YbIrGe (Pnma): theory against experiment

Volume
- experiment: 17.85 Å³/atom (diffraction)
- calculated, r2SCAN: 18.35 Å³/atom